Calculated properties

MACE-MPA-0 (machine-learned potential) gives YIn2N3 (P-3m1) a bulk modulus B of 149 GPa. MACE-MPA-0 (machine-learned potential) gives tungsten tantalum carbide (WTaC2) (P4/mmm) (on the lattice of NbTaC2) a bulk modulus B of 293 GPa. PBEsol gives half-Heusler VFeSb a bulk modulus B of 179 GPa. PET-OMAD-S (machine-learned potential) predicts that yttrium scandium gallium nitride (Y6ScGaN8) (C2/m) has a bulk modulus B of 167 GPa. MACE-MPA-0 (machine-learned potential) predicts that iridium nickel silicide (Ir3NiSi8) (Pmmm) has a bulk modulus B of 178 GPa. LDA predicts that cadmium zinc selenide (Cd2ZnSe3) (P3m1) has a bulk modulus B of 67 GPa. PET-MAD-S 1.6 (machine-learned potential) predicts that Ge9Sn (R3m) has a bulk modulus B of 57 GPa. GFN1-xTB (tight binding) predicts that B2NP (P-4m2) has a bulk modulus B of 235 GPa. PET-OMAD-S (machine-learned potential) predicts that Mg4TiN4 (P-43m) has a bulk modulus B of 129 GPa. r²SCAN+rVV10 gives zirconium sulfide (ZrS2) (P-3m1) a bulk modulus B of 38 GPa. When ZrS2 (P-3m1) is measured, the bulk modulus is 32.7 GPa (powder, synchrotron XRD without pressure medium). revPBE+D3(BJ) gives tiemannite (HgSe) a bulk modulus B of 49 GPa. Experiment gives it a bulk modulus of 51.66 GPa (ultrasonic elastic constants). PBEsol predicts that tin sulfide (SnS2) (Fd-3m) has a bulk modulus B of 41 GPa. When SnS2 (P-3m1) is measured, the bulk modulus is 27.9 GPa. revPBE predicts that magnesium tin nitride (MgSnN2) (P3m1) has a bulk modulus B of 104 GPa. PET-MAD-S 1.6 (machine-learned potential) gives indium aluminum antimonide (In2AlSb3) (I-4m2) a bulk modulus B of 45 GPa. PET-OMat-S (machine-learned potential) gives sodium lithium barium phosphide (NaLiBa2P2) (P-62m) a bulk modulus B of 34 GPa. rigid-ion Morse (force field) predicts that Sr2ZrTiO6 (P4/mcc) has a bulk modulus B of 162 GPa. PBEsol predicts that cadmium sodium oxide (CdNaO2) (P4/mmm) has a bulk modulus B of 102 GPa. SevenNet-l3i5 (machine-learned potential) predicts that Ga3As2Sb (P3m1) (on the lattice of In3As2Sb) has a bulk modulus B of 19 GPa. SevenNet-l3i5 (machine-learned potential) predicts that ruthenium cobalt nickel germanide (RuCoNiGe6) (P3m1) has a bulk modulus B of 120 GPa. PBE gives rock-salt InN (Fm-3m) (on the lattice of HfN) a bulk modulus B of 265 GPa. As measured, unstrained InN (rocksalt, Fm-3m) has a bulk modulus of 170 GPa. PET-OMat-S (machine-learned potential) gives Pb3SiSe (P3m1) a bulk modulus B of 26 GPa. PBE gives TiCrCN (P4/mmm) (remark: not the ground state) a bulk modulus B of 242 GPa. GFN1-xTB (tight binding) gives B3P2As (Cm) a bulk modulus B of 159 GPa. PBE predicts that B2 PdAl (Pm-3m) has a bulk modulus B of 155 GPa.